Task: estimate the r2SCAN meta-GGA result for rhombohedral potassium silyl [R3m, #160].
Answer: crystal density 1.26 g/cc, E_hull (compound itself excluded from the hull) 70 meV/atom and atomisation energy per atom 2.66 eV per atom

Q: What does r2SCAN+rVV10 give for monoclinic trilead tetraoxide [C2/m, #12]?
A: The computed energy band gap is 1.50 eV.
As measured, Pb3O4 (red lead, P42/mbc) has a band gap of 2.14 eV.

Task: estimate the r2SCAN meta-GGA result for hexagonal LiNiB [P6_222, #180].
Answer: E_form -0.27 eV per atom

Task: estimate the r2SCAN meta-GGA result for Ta2Co [I4/mcm].
Answer: shear elastic modulus 82.4 GPa and modulus of elasticity in tension 222 GPa

Task: estimate the DFT (PBE) result for orthorhombic LiTlO2 [Pna2_1, #33].
Answer: atomic volume 14.2 A^3/atom

Q: What does HSE06 hybrid DFT give for RbAu2Br6Cl [P-1]?
A: The computed energy band gap is 1.64 eV.

Q: What does r2SCAN meta-GGA give for B2 LuIr?
A: The crystal density is 16.43 g/cc, the atomisation energy per atom is 6.74 eV per atom and the N(E_F) is 0.31 per eV per atom.

Task: estimate the DFT (PBE) result for Y2MgMnO6 [P21/c].
Answer: shear elastic modulus 89 GPa and modulus of elasticity in tension 227 GPa

Task: estimate the r2SCAN+rVV10 result for tetragonal Cs2GeBrF5 [I4mm, #107].
Answer: crystal density 4.47 g/cc, E_hull (compound itself excluded from the hull) 33 meV/atom and atomisation energy per atom 4.02 eV per atom

Task: estimate the r2SCAN+rVV10 result for monoclinic KNb3O2N4 [C2/c, #15].
Answer: incompressibility 77 GPa

Task: estimate the r2SCAN meta-GGA result for tetragonal NbIn2 [P4/nmm, #129].
Answer: total magnetic moment per atom 0.00 Bohr magnetons per atom

Q: What does r2SCAN+rVV10 give for Np2Se5 [P42/nmc]?
A: The E_form is -1.43 eV per atom.

Q: What does HSE06 hybrid DFT give for monoclinic potassium tetraiodoaurate(III) [P2_1/c, #14]?
A: The computed energy band gap is 1.53 eV.

Task: estimate the r2SCAN meta-GGA result for triclinic Na7NbSiSe8 [P1, #1].
Answer: computed energy band gap 1.97 eV

Q: What does DFT (PBE) give for hexagonal Ti2SF [P-6m2, #187]?
A: The shear elastic modulus is 41 GPa and the modulus of elasticity in tension is 109 GPa.

Q: What does r2SCANh give for half-Heusler lithium zinc phosphide?
A: The computed energy band gap is 2.03 eV.
In experiments on LiZnP (F-43m), the band gap is 2.04 eV (optical measurement at room temperature).